[r²SCAN] Sr2CaRuO6 in I4/m, No. 87: density of states within about 0.2 eV of the Fermi level = 0.312 states/eV per atom, spin polarisation near the Fermi level = 99.99 %, largest spin moment on one atom = 1.207 μB
[PET-MAD-S 1.6 (machine-learned potential)] VPtAl in F-43m, No. 216: bulk modulus = 153 GPa
[HSE] HfTi4Mn in C2/m, No. 12, (001)-plane biaxial strain: -2.4%: theoretical band gap = 0.00 eV
[N12] La2RuCuC in P4/mmm, No. 123: volume = 21.0 Å³ per atom
[HSE] K2PbSnAs2 in P3m1: theoretical band gap = 0.58 eV
[r²SCAN] Mn3CrAl2B4 in Cm: density of states within about 0.4 eV of the Fermi level = 0.325 states/eV per atom, spin polarisation near the Fermi level = 13.48 %, largest spin moment on one atom = 0.448 μB
[r2SCAN+D4] Ga8P7As in F-43m, No. 216: volume = 20.3 Å³ per atom
[MACE-MPA-0 (machine-learned potential)] MgHg3S2Se2 in R3m, No. 160: volume = 22.4 Å³ per atom
[HSE] PdNi2Sn in P4/mmm, No. 123 (remark: without LO-TO splitting): top optical phonon = 243 cm⁻¹
[r²SCAN] AgIr7 in P4/mmm (remark: without LO-TO splitting): top optical phonon = 203 cm⁻¹
[MS2] RbYS2 in P-3m1: volume = 27.6 Å³ per atom [experiment: RbYS2 (R-3m): volume 26.95 Å³/atom (302 K, diffraction)]
[AM05] Pt4S3O in I-42m, No. 121 (remark: doubtful: it includes the strain energy of another functional's geometry): energy of mixing from PtS and PtO in the P42/mmc structure = 15.47 meV/atom
[WC] γ-molybdenum monocarbide in P-6m2, No. 187, (10-10)-plane biaxial strain: +1%: density of states within about 0.2 eV of the Fermi level = 0.217 states/eV per atom, mean Fermi velocity = 5.494 10⁵ m/s
[GGA-PBEsol] BaMn2P2O in P4/mmm, No. 123: energy of formation = -1.00 eV per atom
[optB86b-vdW] CoPd3 in Pm-3m: net moment = 0.79 μB per atom [experiment: CoPd3 (alloy, Fm-3m): saturation moment per atom 0.85 μB (magnetic induction)]
[r²SCAN] Hf4SnPbAs6 in I-42m, No. 121, +1.6% biaxial strain in (100), no Poisson relaxation (remark: doubtful): density of states within about 0.4 eV of the Fermi level = 0.400 states/eV per atom, energy relative to the unstrained cell = 8.598 meV/atom
[PET-MAD-S 1.6+D3(BJ) (machine-learned potential)] Bi2As3P3S12 in Pm, No. 6: highest zone-centre vibration of the computed cell = 466.5 cm⁻¹
[GFN1-xTB (tight binding)] zinc gallate spinel, uniaxially strained by +3% along [110]: energy relative to the unstrained cell = 3.021 meV/atom, uniaxial stress, positive in tension = 2.708 GPa
[vdW-DF3-opt2] Y5N in C2/m, No. 12: density of states within about 0.4 eV of the Fermi level = 1.085 states/eV per atom
[r²SCAN] MnBiSbO6 in P312, No. 149: density of states within about 0.4 eV of the Fermi level = 0.132 states/eV per atom, spin polarisation near the Fermi level = 93.66 %, highest zone-centre vibration of the computed cell = 617.5 cm⁻¹, largest spin moment on one atom = 4.417 μB
[r2SCAN+D4] CdIn2SiO6 in R3, +2.25% biaxial strain in the (0001) plane: theoretical smallest direct gap = 2.072 eV
[GGA-PBEsol] W4MoAl in P4/mmm, No. 123: resistivity times mean free path, ρλ (in the basal plane) = 9.991 10⁻¹⁶ Ω m², resistivity times mean free path, ρλ (along c) = 18.67 10⁻¹⁶ Ω m², Poisson's ratio (Hill average) = 0.349, longitudinal speed of sound in a polycrystal = 4.921 km/s, transverse speed of sound in a polycrystal = 2.372 km/s, elastic Debye temperature = 318.8 K
[GW (G0W0 from r2SCAN)] K2RbYI6 in R3, No. 146: theoretical band gap = 6.23 eV
[PET-OMat-S (machine-learned potential)] 2H-gallium(III) phosphide, (10-10)-plane biaxial strain: -0.75%: energy relative to the unstrained cell = 1.210 meV/atom, mean in-plane stress, positive in tension = -1.253 GPa